First-principles data

| Crystal | Space group | System | experimental value | Functional | Remark | Result |
|---|---|---|---|---|---|---|
| tetragonal TiNb<sub>4</sub>MoSn<sub>2</sub> | P-4m2, no. 115 | - | - | DFT (r2SCAN) | - | average volume per atom 18.1 Å3/atom |
| tetragonal Sc<sub>3</sub>C<sub>4</sub>(1 1 0) surface | I4/m, no. 87 | - | - | DFT-PBEsol | - | γ<sub>surf</sub> 1.61 J m-2 |
| rhombohedral KMnVO<sub>4</sub> | R-3, no. 148 | - | KMnVO4 (P21/c): volume 14.10 Å³/atom (293 K, diffraction) | r2SCAN+U | - | average volume per atom 15.9 Å3/atom |
| orthorhombic CdIn<sub>7</sub>Ga<sub>2</sub>ON<sub>9</sub> | Pmc2<sub>1</sub>, no. 26 | - | - | Meep, on r2SCAN with the gap of HSE06 | - | wire-grid polarizer extinction ratio at 193 nm 51.3 dB; wire-grid transmittance T at λ = 193 nm 27 % |
| monoclinic Sc<sub>2</sub>InS<sub>4</sub>(2 0 -1) surface | C2/m, no. 12 | - | - | DFT (r2SCAN) | - | VBM depth below vacuum 5.58 eV |
| SrLaAlTiO6 | F-43m | - | - | DFT (r2SCAN) | - | average volume per atom 11.3 Å3/atom |
| TbAu3In2 | P63/mmc | - | - | DFT (r2SCAN) | 4f moments left out | total magnetic moment per atom 0.00 Bohr magnetons per atom |
| PtHg | P4/mmm | - | - | DFT (r2SCAN) | - | lowest principal value of ρ<sub>e</sub>-ph at room temperature from the r2SCAN functional 2.97 μΩ-cm; resistivity anisotropy ρ<sub>max</sub>/ρ<sub>min</sub> (r2SCAN) 2.08; ρ<sub>ph</sub>(77 K) from Ziman's formula with r2SCAN 1.02 μΩ-cm; r2SCAN phonon-limited TCR at room temperature 0.340 % per K; τ<sub>Drude</sub> (300 K, r2SCAN) 22.2 fs; Drude plasma frequency calculated with r2SCAN 6.97 eV |
| tetragonal ordered Y<sub>2</sub>In<sub>0.5</sub>Al<sub>0.5</sub>Si<sub>2</sub>(2 0 1) surface | P4/m, no. 83 | - | - | DFT (r2SCAN) | - | γ<sub>surf</sub> 1.12 J m-2 |
| rhombohedral MgSi<sub>2</sub>As<sub>2</sub>Br<sub>2</sub> | R-3m, no. 166 | temperature: 300 | - | Boltzmann equation in r2SCAN+rVV10 | - | average κ<sub>L</sub> at room temperature (BTE, r2SCAN) 19.66 W/(m K); 300 K lattice thermal conductivity (LTC) in the lowest-κ direction from r2SCAN Boltzmann transport calculations 0.91 W/(m K); r2SCAN+rVV10 anisotropy ratio (max/min) of the lattice thermal conductivity at room temperature 32.0; mean relative phonon linewidth at room temperature (dispersion-corrected r2SCAN) 1.0 %; r2SCAN BTE coherent share of κ<sub>lat</sub> at room temperature 0.00 % |
| trigonal Li<sub>2</sub>Ga<sub>2</sub>Nb<sub>2</sub>O<sub>9</sub> | P-3c1, no. 165 | - | - | Meep, on r2SCAN with the gap of HSE06 | - | metalens zone efficiency at 365 nm 76 % |
| K2Al4GeSiAs2 | P3m1 | temperature: 300 | - | Boltzmann equation in r2SCAN+rVV10 | - | average κ<sub>L</sub> at room temperature (BTE, r2SCAN) 6.00 W/(m K); κ<sub>lat</sub> along the lowest-conductivity axis (T = 300 K, r2SCAN+rVV10) 1.93 W/(m K); r2SCAN+rVV10 anisotropy ratio (max/min) of the lattice thermal conductivity at room temperature 4.2; mean relative phonon linewidth at room temperature (dispersion-corrected r2SCAN) 1.2 %; r2SCAN BTE coherent share of κ<sub>lat</sub> at room temperature 2.11 % |